Calculated properties

Task: estimate the PBEsol result for FeNi4Cu3 (P4/mmm).
Answer: mean atomic volume 11 Å3/atom

Task: estimate the rev-vdW-DF2 result for GeBi$_2$Sb$_2$Te$_7$ (P3m1, No. 156).
Answer: mean atomic volume 32 Å3/atom

Task: estimate the SevenNet-0+D3(BJ) (machine-learned potential) result for C$_{26}$H$_{12}$F$_2$N$_2$O$_4$ (P2$_1$/c, No. 14) (at 0.5 GPa) (remark: doubtful: it relaxed to a cell whose proportions differ from the given one's by over 8%).
Answer: mean atomic volume 10 Å3/atom
In the lab, C26H12F2N2O4 (P21/c) at ambient pressure shows a volume of 10.64 Å³/atom (295 K, diffraction).

Q: What does r2SCAN give for ZrNb2AlC2 (P63/mmc)?
A: The mean atomic volume is 14 Å3/atom.

Q: What does HSE06 give for AuNi2Te6 (P-31m, no. 162)?
A: The mean atomic volume is 24 Å3/atom.

Q: What does r2SCAN give for CoLi5O2Se (P4/mmm, no. 123)?
A: The mean atomic volume is 13 Å3/atom.

Q: What does MACE-MPA-0 (machine-learned potential) give for Co$_2$SeS (P$\bar{3}$m1, No. 164)?
A: The mean atomic volume is 14 Å3/atom.

Task: estimate the r2SCAN result for the Fe-Pt-Zn compound Fe$_2$Pt$_5$Zn (I4/mmm, No. 139) (spins alternating (100) planes).
Answer: mean atomic volume 14 Å3/atom